hexagonal Na₂HfF₆ (#189) by HSE03 -> theoretical band gap 9.49 eV
La3RuZn2 (P4/mmm) by r2SCAN -> average volume per atom 25.2 A^3/atom
monoclinic LaLuY₂O₆ (#6) by r2SCAN -> lowest ω_opt(Γ) (< 0 if imaginary) 81.62 cm^-1, average high-frequency dielectric constant 4.242, polarization-averaged long-wavelength refractive index 2.060
Cs2CdGeS4 (I-4) by LDA -> conduction-band effective mass 0.38 m₀
rhombohedral LaInSe₂ (#160) by r2SCAN -> directionally averaged hole effective mass (harmonic mean) 0.344 m₀
tetragonal GaAl₂N₃ (#139), under 5 GPa by r2SCANh -> theoretical lowest direct bandgap 5.261 eV; vs observed: GaAl2N3 (alloy, P63mc): band gap 4.87 eV (film, optical transmittance and reflectance)
MgGa2 (Fd-3m) by MS-B86bl -> enthalpy of formation -0.11 eV atom⁻¹; vs observed: MgGa2 (phase not stated): formation enthalpy -27.72 kJ/mol, or -0.09575 eV/atom (derived from measured fusion and liquid mixing enthalpies, fusion and mixing calorimetry)
rhombohedral Y₂ZnTiO₆ (#148) by PBEsol -> bulk modulus K 128 GPa
hexagonal SrZn₄Pd (#187) by SevenNet-l3i5 (machine-learned potential) -> bulk modulus K 65 GPa
cubic Ni₂SnO₄ (#227), same cell size and shape as Ni₂GeO₄ by r2SCAN+rVV10 -> largest atomic spin magnetic moment 1.641 Bohr magnetons
MgCdSeS (P1) by r2SCAN -> enthalpy of formation -1.12 eV atom⁻¹
cubic Zn₆TiO₈ (#225) by r2SCAN+D3(BJ) (remark: without LO-TO splitting) -> highest Γ-point phonon frequency 634 cm^-1
rhombohedral Sc₂GeS₄ (#166) by r2SCAN+D3(BJ) -> average volume per atom 22.6 A^3/atom
tetragonal Mn₂Ni₃Ag (#123) by MS1 -> electronic density of states near the Fermi level (within about 0.2 eV) 0.374 states/eV per atom, spin polarization ratio near the Fermi energy -11.33 %, largest atomic spin magnetic moment 3.656 Bohr magnetons
tetragonal Rb₂TiCl₄Br₂ (#139) by PBEsol (remark: doubtful) -> conduction-band effective mass 1.98 m₀
Fr2MoOI5 (I4mm), -1.5% uniaxial strain along [110] by LAK (remark: not the ground state) -> largest atomic spin magnetic moment 0.901 Bohr magnetons